At the vdW-DF2 level, NbO2 (niobium dioxide) (space group Fm-3m, cubic) shows a V/N of 11.1 Å³ per atom. Experiment gives NbO2 (I41/a) a volume of 11.68 Å³/atom (diffraction).
According to r2SCAN, MgCo6P4 (space group P-6m2) (+2% uniaxial strain along [0001]) has a V/N of 11.2 Å³ per atom. In experiments on unstrained MgCo6P4 (P-6m2), the volume is 11.62 Å³/atom (diffraction).
According to r2SCAN, Hf4CN3 (space group Pm-3m, cubic) ((001) in-plane biaxial strain of +0.5%) has a V/N of 11.8 Å³ per atom.
At the PET-OMat-S (machine-learned potential) level, PbSnS2 (space group R-3m, rhombohedral) shows a V/N of 26.0 Å³ per atom.
At the Tersoff (force field) level, hexagonal-diamond Ge (space group P63/mmc) shows a V/N of 22.6 Å³ per atom. Measurements on Ge (Fd-3m) find a volume of 22.64 Å³/atom (298 K, diffraction).
According to PBEsol, TaNb2CN2 (space group Immm, orthorhombic) ((001) in-plane biaxial strain of +3%) has a V/N of 11.1 Å³ per atom.
At the WC level, BNO4 (space group I-4, tetragonal) shows a V/N of 8.0 Å³ per atom.
According to r2SCAN+rVV10, copper(I) bromide-IV (space group P4/nmm, tetragonal) has a V/N of 21.4 Å³ per atom. As measured, CuBr (F-43m) has a volume of 23.09 Å³/atom (diffraction).